DFT results

HfNbTi2Si4 [No. 47] was studied in PBEsol, where its calculated density equals 6.521 g/cm3, its mean NN distance equals 2.595 angstrom, its cell parameter a equals 3.630 angstrom, its lattice parameter b equals 4.444 angstrom, its lattice parameter c equals 7.570 angstrom and its mean bond length between the Nb site and its 12 nearest neighbours equals 2.838 angstrom. HgZnSe2 [P3m1] (+1% uniaxial strain along [0001]) was studied in Stillinger-Weber (force field), where its lowest optical phonon frequency at Γ (imaginary shown as negative) equals 57.58 cm^-1. AuAgZn6 [No. 166] (at 7.5 GPa) was studied in PET-OMat-S (machine-learned potential), where its cell volume per atom equals 15 A^3/atom. Within RPBE, Ca2AlTaO6 [I4/m] is found to have a calculated VBM–CBM gap of 4.1 eV. Au2In [No. 194] was studied in r²SCAN, where its density of states N(E) averaged over approximately E_F ± 0.2 eV equals 0.249 states/eV per atom. Fe7Pt8Ni [Cmmm] (-3% biaxial strain in the (001) plane) was studied in MACE-MPA-0 (machine-learned potential), where its cell volume per atom equals 14 A^3/atom. Mo4InSe8 [F-43m] was studied in PBE, where its total magnetic moment per atom equals 0.0 Bohr magnetons per atom. Th3B2C3 [No. 10] (uniaxial strain ∥ [001]: +2%) was studied in PBEsol, where its calculated VBM–CBM gap equals 0.0 eV. ScGaAl2N4 [No. 111] was studied in PBE0, where its calculated minimum direct band gap equals 5.483 eV. ordered In1.5Ga0.5O3 [No. 146] was studied in GLLB-SC (remark: doubtful), where its direction-averaged hole mass m_h (harmonic mean) equals 2.061 mₑ. TiNbMo2N4 [No. 8] (at 4.5 GPa) was studied in r²SCAN, where its density of states N(E) averaged over approximately E_F ± 0.2 eV equals 0.411 states/eV per atom. ordered Na0.25Li1.75O [No. 215] (+1.5% shear deformation between [110] and [001]) was studied in HSE06@PBE, where its calculated VBM–CBM gap equals 6.0 eV. Within CHGNet 0.3.0 (machine-learned potential), cubic perovskite CaSnO3 [No. 221] is found to have a cell volume per atom of 13 A^3/atom. As measured, CaSnO3 (Pm-3m) has a volume of 12.28 Å³/atom (diffraction). MnP-type FeAs [No. 62] (biaxially strained by +2.4% in the (010) plane) was studied in LDA, where its calculated VBM–CBM gap equals 0.0 eV. Experiment gives unstrained FeAs (Pnma) a band gap of 0 eV (metallic, no gap). Hg3Zn3TeS2Se3 [No. 157] was studied in PET-OMat-S (machine-learned potential), where its polycrystalline shear modulus in the Voigt-Reuss-Hill approximation equals 19.56 GPa, its aggregate Young's modulus Y (VRH) equals 51.67 GPa, its elastic stiffness coefficient c11 equals 72.65 GPa, its elastic stiffness coefficient c12 equals 37.55 GPa, its elastic stiffness coefficient c13 equals 29.10 GPa and its elastic stiffness coefficient c33 equals 97.30 GPa. Within PBE+U, BaTmMn2O6 [No. 31] is found to have a cell volume per atom of 12 A^3/atom. Within PBEsol, InAl2P2Sb [No. 156] is found to have a formation enthalpy of -0.3 eV per atom. Mg3SeTe2 [No. 44] was studied in PBEsol, where its lowest optical phonon frequency at Γ (imaginary shown as negative) equals 49.07 cm^-1, its average high-frequency dielectric constant equals 5.381 and its direction-averaged n(0) equals 2.320. Within PBEsol, KNaFeF4 [No. 107] (at 6 GPa) is found to have a total magnetic moment per atom of 0.0 Bohr magnetons per atom. Ca4CCl4 [I4/mmm] was studied in r²SCAN, where its formation enthalpy equals -1.8 eV per atom. ordered AlP0.25As0.75 [No. 25] was studied in GW (G0W0 from PBE), where its calculated minimum direct band gap equals 2.042 eV. Within PET-MAD-S 1.6 (machine-learned potential), Cd3Se3O10 [No. 4] (biaxially strained by -1.5% in the (010) plane) is found to have a cell volume per atom of 14 A^3/atom. In the lab, unstrained Cd3Se3O10 (P21) shows a volume of 14.24 Å³/atom (293 K, diffraction). Within PBEsol, NiCu [No. 187] (remark: doubtful) is found to have a density of states N(E) averaged over approximately E_F ± 0.2 eV of 0.820 states/eV per atom, a DOS spin polarization near E_F of -15.93 % and a maximum local spin moment of 0.125 μ_B. Within revPBE+D3(BJ), wurtzite ZnO [No. 186] (uniaxial strain ∥ [0001]: -1%) is found to have a calculated VBM–CBM gap of 0.9 eV. Experimentally, unstrained ZnO (P63mc) has a band gap of 3.2 eV (bulk).